First-principles data

[PBEsol] hexagonal BeCuP (P6_3mc): G_VRH = 44.00 GPa, VRH Young's modulus = 113.1 GPa, elastic modulus C11 = 206.5 GPa, elastic modulus C12 = 49.39 GPa, elastic modulus C13 = 39.19 GPa, elastic modulus C33 = 138.0 GPa
[LDA] Ag2LaZn3 (P6/mmm): formation energy per atom = -0.29 eV per atom
[r2SCAN] CuPt-ordered In0.5Al0.5P (R3m), 1.5 GPa (remark: without LO-TO splitting): highest optical phonon frequency at Γ = 434 1/cm
[PET-MAD-S 1.6 (machine-learned potential)] Sn4SSe2Te (R3m): formation energy per atom = -0.38 eV per atom
[r2SCAN] orthorhombic Cu2MnSiSe4 (Fmm2) (remark: doubtful: it includes the strain energy of another functional's geometry): formation energy per atom = -0.51 eV per atom
[revTPSS] tetragonal BeZnSn2As4 (I-4) (remark: doubtful: it includes the strain energy of another functional's geometry): formation energy per atom = -0.16 eV per atom
[HSE06+D3(BJ)] In3Ga5Se5S3 (P3m1), at 3 GPa: theoretical minimum direct energy gap = 1.700 eV
[PBEsol] NaAl2S3I (Cm) (remark: doubtful): orientationally averaged effective hole mass (harmonic average) = 0.727 m_e
[BEEF-vdW] rhombohedral Sc4In2YN7 (R3m): orientationally averaged effective hole mass (harmonic average) = 0.423 m_e
[SevenNet-0 (machine-learned potential)] tetragonal Li2ScBO4 (I-4): average volume per atom = 10.1 Å^3/atom
[PBEsol] Cd5PbSSe5 (R3): theoretical band-gap energy = 0.36 eV
[HSE06] tetragonal Au2AgIn2Sn (P-4m2), -1.5% biaxial strain parallel to (001): theoretical band-gap energy = 0.00 eV
[PBEsol] monoclinic La2Zr2O7 (lanthanum zirconium oxide) (C2/m): average volume per atom = 17.9 Å^3/atom [experiment: La2Zr2O7 (Fd-3m): volume = 14.26 Å³/atom (diffraction)]
[r²SCAN+D3(BJ)] monoclinic InSeF (C2/m) (remark: without LO-TO splitting): highest optical phonon frequency at Γ = 380 1/cm
[r2SCAN] tetragonal Zr4CuZn (P4/mmm), in the unit cell of Ti4CuZn: theoretical band-gap energy = 0.00 eV
[PET-OMat-S (machine-learned potential)] tetragonal In2GaP3 (I-4m2), 1 GPa: average volume per atom = 24.1 Å^3/atom
[r2SCAN] MgYZn2 (Fm-3m): theoretical band-gap energy = 0.00 eV
[PET-OMAD-S (machine-learned potential)] tetragonal CaIn2Zn3 (P4/mmm): average volume per atom = 20.8 Å^3/atom
[PET-OMat-S (machine-learned potential)] tetragonal Be2CuGaTe4 (I-42m): elastic modulus C44 = 39.69 GPa, Poisson's ratio νH in the Hill approximation = 0.250, longitudinal acoustic velocity (polycrystalline average) = 4.155 km s⁻¹, transverse wave speed cT in a polycrystalline solid = 2.399 km s⁻¹, Debye characteristic temperature from elastic data = 270.0 K
[r2SCAN] orthorhombic ScAl2Si (Cmcm): average volume per atom = 16.9 Å^3/atom
[PBEsol] GeSiS2Se2 (C2): bulk elastic modulus = 22 GPa
[AM05] tetragonal VPt3Zn2 (P4/mmm): average volume per atom = 13.9 Å^3/atom
[PET-OMat-S (machine-learned potential)] Zr3Ti3Sn2P (P-62m): bulk elastic modulus = 118 GPa
[HSE06] Mg5Au (P4/mmm): lowest ω_opt(Γ) (< 0 if imaginary) = 74.58 1/cm
[r²SCAN+D3(BJ)] Sn2HfSiS2Se6 (Cm): average volume per atom = 24.5 Å^3/atom
[Tersoff (force field)] zinc-blende GaAs (F-43m), +4.5% uniaxial strain along [001], other dimensions held: energy relative to the unstrained structure = 16.95 meV/atom, uniaxial tensile stress (negative in compression) = 5.225 GPa
[PBEsol] Ta4WC2N3 (P3m1): intrinsic resistivity at 300 K = 23.4 μΩ·cm
[HSE06] orthorhombic Li2AcBSe2S2 (Fmm2): theoretical band-gap energy = 2.54 eV
[Stillinger-Weber (force field)] trigonal ordered Cd0.375Hg0.25Zn0.375S (P3m1), ε_biax = -3% in the (0001) plane, all other strains zero (remark: without LO-TO splitting): highest optical phonon frequency at Γ = 475 1/cm
[MS2] rhombohedral Na2LiAu3C6 (R32): ΔE_mix vs. P-6m2 LiAuC2 and P-6m2 NaAuC2 = 2.413 meV/atom
[MS2] Sr2YSbO6 (C2/m): theoretical band-gap energy = 4.45 eV
[r²SCAN+D3(BJ)] Ba2MgCaSe4 (P2/m): static dielectric constant ε0 = 15.7